Simulation summary

We ran r²SCAN on YCu2Ge2 (yttrium copper germanide) [I4/mmm] and found that its proportion of the positive part of the thermal expansion coefficient α at 300 K cancelled by phonons with Grüneisen parameter γ < 0, from the r2SCAN functional is 0.00 %, its αV/3 at 300 K (r2SCAN, full QHA) is 14.6 ppm/°C and its r2SCAN mismatch in average coefficient of linear thermal expansion over 300–1000 K against a target of 8 × 10⁻⁶/K is 6.14 ppm/°C. Measurements on Sm (R-3m) find a linear thermal expansion coefficient of 12.7 10⁻⁶/K (polycrystal, 295 K, CRC Handbook value). We ran r²SCAN on fcc samarium metal and found that its proportion of the positive part of the thermal expansion coefficient α at 300 K cancelled by phonons with Grüneisen parameter γ < 0, from the r2SCAN functional is 8 % and its αV/3 at 300 K (r2SCAN, full QHA) is 8.0 ppm/°C. We ran r²SCAN on SrLaGa3O7 (strontium lanthanum gallium oxide) [Cmm2] and found that its proportion of the positive part of the thermal expansion coefficient α at 300 K cancelled by phonons with Grüneisen parameter γ < 0, from the r2SCAN functional is 0.00 %, its αV/3 at 300 K (r2SCAN, full QHA) is 9.0 ppm/°C and its r2SCAN mismatch in average coefficient of linear thermal expansion over 300–1000 K against a target of 5 × 10⁻⁶/K is 4.76 ppm/°C. When Sc4Se3S [Cmmm] is calculated with r²SCAN, the proportion of the positive part of the thermal expansion coefficient α at 300 K cancelled by phonons with Grüneisen parameter γ < 0, from the r2SCAN functional is 0.00 %, the αV/3 at 300 K (r2SCAN, full QHA) is 13.1 ppm/°C and the absolute difference between the r2SCAN mean linear thermal expansion coefficient at 300 K and 21 × 10⁻⁶/K is 8.7 ppm/°C. When tau-boride Ni21Hf2B6 is calculated with r²SCAN, the proportion of the positive part of the thermal expansion coefficient α at 300 K cancelled by phonons with Grüneisen parameter γ < 0, from the r2SCAN functional is 0.00 % and the αV/3 at 300 K (r2SCAN, full QHA) is 9.8 ppm/°C. We ran r²SCAN on Ni6Al2B (nickel aluminum boride) [Fm-3m] and found that its proportion of the positive part of the thermal expansion coefficient α at 300 K cancelled by phonons with Grüneisen parameter γ < 0, from the r2SCAN functional is 0.00 %, its αV/3 at 300 K (r2SCAN, full QHA) is 10.4 ppm/°C and its estimated high-temperature thermal pressure coefficient (r2SCAN) is 6.83 MPa/K. We ran r²SCAN on LaMg2P2 [P-3m1] and found that its proportion of the positive part of the thermal expansion coefficient α at 300 K cancelled by phonons with Grüneisen parameter γ < 0, from the r2SCAN functional is 0.00 %, its αV/3 at 300 K (r2SCAN, full QHA) is 11.8 ppm/°C and its r2SCAN adiabatic barocaloric coefficient dT/dp at 300 K is 5.94 K/GPa. When TiW2Si6 (titanium tungsten silicide) [I4/mmm] is calculated with r²SCAN, the proportion of the positive part of the thermal expansion coefficient α at 300 K cancelled by phonons with Grüneisen parameter γ < 0, from the r2SCAN functional is 0.00 %, the αV/3 at 300 K (r2SCAN, full QHA) is 7.8 ppm/°C and the absolute difference between the r2SCAN mean linear thermal expansion coefficient at 300 K and 21 × 10⁻⁶/K is 13.5 ppm/°C. When Cu2SrGeSe4 [Ama2] is calculated with r²SCAN, the proportion of the positive part of the thermal expansion coefficient α at 300 K cancelled by phonons with Grüneisen parameter γ < 0, from the r2SCAN functional is 0.00 %, the αV/3 at 300 K (r2SCAN, full QHA) is 17.0 ppm/°C, the largest principal value of the r²SCAN thermal expansion tensor at 300 K is 21.6 ppm/°C, the min. directional CLTE (r2SCAN, 300 K) is 11.4 ppm/°C and the lowest axial thermal expansivity at 300 K from DFT with the r2SCAN functional is 11.4 ppm/°C. When iron mononitride [F-43m] is calculated with r²SCAN, the proportion of the positive part of the thermal expansion coefficient α at 300 K cancelled by phonons with Grüneisen parameter γ < 0, from the r2SCAN functional is 62 %, the αV/3 at 300 K (r2SCAN, full QHA) is 1.4 ppm/°C and the tensile modulus × squared mean CLTE (300 K, r2SCAN) is 0.297 J/(m³ K²). In experiments on MgGeO3 (R-3), the linear thermal expansion coefficient is 7.77 10⁻⁶/K (333 K, X-ray powder diffraction). When clinopyroxene magnesium metagermanate [C2/c] is calculated with r²SCAN, the proportion of the positive part of the thermal expansion coefficient α at 300 K cancelled by phonons with Grüneisen parameter γ < 0, from the r2SCAN functional is 0.00 %, the αV/3 at 300 K (r2SCAN, full QHA) is 8.3 ppm/°C, the largest principal value of the r²SCAN thermal expansion tensor at 300 K is 11.5 ppm/°C, the min. directional CLTE (r2SCAN, 300 K) is 1.9 ppm/°C and the lowest axial thermal expansivity at 300 K from DFT with the r2SCAN functional is 1.9 ppm/°C. In the lab, Ti2SnC (P63/mmc) shows a linear thermal expansion coefficient of 10 10⁻⁶/K (211 MAX phase, polycrystal, dilatometry). When titanium tin carbide MAX phase [P63/mmc] is calculated with r²SCAN, the proportion of the positive part of the thermal expansion coefficient α at 300 K cancelled by phonons with Grüneisen parameter γ < 0, from the r2SCAN functional is 0.00 % and the αV/3 at 300 K (r2SCAN, full QHA) is 8.5 ppm/°C. Experimentally, Na4Si23 (Pm-3n) has a linear thermal expansion coefficient of 20 10⁻⁶/K (type I clathrate, 298 K). We ran r²SCAN on clathrate-I Na4Si23 and found that its proportion of the positive part of the thermal expansion coefficient α at 300 K cancelled by phonons with Grüneisen parameter γ < 0, from the r2SCAN functional is 5 % and its αV/3 at 300 K (r2SCAN, full QHA) is 9.0 ppm/°C. We ran r²SCAN on Hf3BN2 [Immm] and found that its proportion of the positive part of the thermal expansion coefficient α at 300 K cancelled by phonons with Grüneisen parameter γ < 0, from the r2SCAN functional is 0.00 % and its αV/3 at 300 K (r2SCAN, full QHA) is 6.9 ppm/°C. When Sc3AlSi2 (scandium aluminum silicide) [Immm] is calculated with r²SCAN, the proportion of the positive part of the thermal expansion coefficient α at 300 K cancelled by phonons with Grüneisen parameter γ < 0, from the r2SCAN functional is 0.00 % and the αV/3 at 300 K (r2SCAN, full QHA) is 10.9 ppm/°C. When dizirconium silicide [I4/mcm] is calculated with r²SCAN, the proportion of the positive part of the thermal expansion coefficient α at 300 K cancelled by phonons with Grüneisen parameter γ < 0, from the r2SCAN functional is 0.00 %, the αV/3 at 300 K (r2SCAN, full QHA) is 7.3 ppm/°C and the absolute difference between the r2SCAN mean linear thermal expansion coefficient at 300 K and 21 × 10⁻⁶/K is 13.9 ppm/°C. In the lab, Ca2SiO4 (β, P21/c) shows a linear thermal expansion coefficient of 14.36 10⁻⁶/K (298 to 1273 K). We ran r²SCAN on gamma-Ca2SiO4 [Pnma] and found that its proportion of the positive part of the thermal expansion coefficient α at 300 K cancelled by phonons with Grüneisen parameter γ < 0, from the r2SCAN functional is 7 %, its αV/3 at 300 K (r2SCAN, full QHA) is 8.2 ppm/°C and its mean (∂P/∂T)_V (300–1000 K, r2SCAN) is 2.66 MPa/K. We ran r²SCAN on ScNi2Al intermetallic [Fm-3m] and found that its proportion of the positive part of the thermal expansion coefficient α at 300 K cancelled by phonons with Grüneisen parameter γ < 0, from the r2SCAN functional is 0.00 % and its αV/3 at 300 K (r2SCAN, full QHA) is 13.0 ppm/°C. When Sc2NiIn8 intermetallic [P4/mmm] is calculated with r²SCAN, the proportion of the positive part of the thermal expansion coefficient α at 300 K cancelled by phonons with Grüneisen parameter γ < 0, from the r2SCAN functional is 0.00 %, the αV/3 at 300 K (r2SCAN, full QHA) is 20.3 ppm/°C and the tensile modulus × squared mean CLTE (300 K, r2SCAN) is 23.3 J/(m³ K²). In experiments on TiC0.2N0.8 (alloy, Fm-3m), the linear thermal expansion coefficient is 9.28 10⁻⁶/K (298 to 1273 K, high-temperature powder XRD). We ran r²SCAN on Ti5CN4 [R-3m] and found that its proportion of the positive part of the thermal expansion coefficient α at 300 K cancelled by phonons with Grüneisen parameter γ < 0, from the r2SCAN functional is 0.00 % and its αV/3 at 300 K (r2SCAN, full QHA) is 7.4 ppm/°C. When SrSmAl3O7 (strontium samarium aluminum oxide) [Cmm2] is calculated with r²SCAN, the proportion of the positive part of the thermal expansion coefficient α at 300 K cancelled by phonons with Grüneisen parameter γ < 0, from the r2SCAN functional is 0.00 %, the αV/3 at 300 K (r2SCAN, full QHA) is 7.1 ppm/°C and the r2SCAN mismatch in average coefficient of linear thermal expansion over 300–1000 K against a target of 5 × 10⁻⁶/K is 3.24 ppm/°C. When Ti4MoC5 (titanium molybdenum carbide) [R-3m] is calculated with r²SCAN, the proportion of the positive part of the thermal expansion coefficient α at 300 K cancelled by phonons with Grüneisen parameter γ < 0, from the r2SCAN functional is 0.00 % and the αV/3 at 300 K (r2SCAN, full QHA) is 6.8 ppm/°C. When YAlO3 (Pnma) is measured, the linear thermal expansion coefficient is 8.2 10⁻⁶/K. When yttrium monoaluminate [Pnma] is calculated with r²SCAN, the proportion of the positive part of the thermal expansion coefficient α at 300 K cancelled by phonons with Grüneisen parameter γ < 0, from the r2SCAN functional is 0.00 %, the αV/3 at 300 K (r2SCAN, full QHA) is 7.1 ppm/°C and the r2SCAN mismatch in average coefficient of linear thermal expansion over 300–1000 K against a target of 5 × 10⁻⁶/K is 3.68 ppm/°C. When G-phase Co16Zr6Ge7 is calculated with r²SCAN, the proportion of the positive part of the thermal expansion coefficient α at 300 K cancelled by phonons with Grüneisen parameter γ < 0, from the r2SCAN functional is 0.00 % and the αV/3 at 300 K (r2SCAN, full QHA) is 10.8 ppm/°C. We ran r²SCAN on CaBe2N2 (calcium beryllium nitride) [I4/mcm] and found that its proportion of the positive part of the thermal expansion coefficient α at 300 K cancelled by phonons with Grüneisen parameter γ < 0, from the r2SCAN functional is 3 %, its αV/3 at 300 K (r2SCAN, full QHA) is 11.3 ppm/°C and its adiabatic-to-isothermal elastic relaxation strength at 300 K with the r2SCAN meta-GGA is 12.37 parts per thousand. We ran r2SCAN+rVV10 on Cs4V2O7 (cesium vanadium oxide) [C2/m] and found that its proportion of the positive part of the thermal expansion coefficient α at 300 K cancelled by phonons with Grüneisen parameter γ < 0, from the r2SCAN functional is 0.00 %. In the lab, SiO2 (amorphous, fused quartz fiber) shows a linear thermal expansion coefficient of 0.5 10⁻⁶/K. When moganite (silicon(IV) oxide) is calculated with r²SCAN, the proportion of the positive part of the thermal expansion coefficient α at 300 K cancelled by phonons with Grüneisen parameter γ < 0, from the r2SCAN functional is 3 % and the αV/3 at 300 K (r2SCAN, full QHA) is 12.4 ppm/°C. We ran r²SCAN on Sc2Al intermetallic [P63/mmc] and found that its proportion of the positive part of the thermal expansion coefficient α at 300 K cancelled by phonons with Grüneisen parameter γ < 0, from the r2SCAN functional is 0.00 % and its αV/3 at 300 K (r2SCAN, full QHA) is 11.1 ppm/°C. When YNi2Ga5 intermetallic [Immm] is calculated with r²SCAN, the proportion of the positive part of the thermal expansion coefficient α at 300 K cancelled by phonons with Grüneisen parameter γ < 0, from the r2SCAN functional is 0.00 % and the αV/3 at 300 K (r2SCAN, full QHA) is 15.8 ppm/°C. When dibismuth trisulfate [C2/c] is calculated with r²SCAN, the proportion of the positive part of the thermal expansion coefficient α at 300 K cancelled by phonons with Grüneisen parameter γ < 0, from the r2SCAN functional is 4 %, the largest principal value of the r²SCAN thermal expansion tensor at 300 K is 27.3 ppm/°C, the min. directional CLTE (r2SCAN, 300 K) is 2.8 ppm/°C and the lowest axial thermal expansivity at 300 K from DFT with the r2SCAN functional is 2.8 ppm/°C. When Zn3BeS4 (zinc beryllium sulfide) [I-42m] is calculated with r²SCAN, the proportion of the positive part of the thermal expansion coefficient α at 300 K cancelled by phonons with Grüneisen parameter γ < 0, from the r2SCAN functional is 3 %, the αV/3 at 300 K (r2SCAN, full QHA) is 7.5 ppm/°C and the absolute difference between the r2SCAN mean linear thermal expansion coefficient at 300 K and 17 × 10⁻⁶/K is 9.7 ppm/°C. We ran r²SCAN on V6MnGa intermetallic [Pm-3] and found that its proportion of the positive part of the thermal expansion coefficient α at 300 K cancelled by phonons with Grüneisen parameter γ < 0, from the r2SCAN functional is 0.00 % and its αV/3 at 300 K (r2SCAN, full QHA) is 8.3 ppm/°C.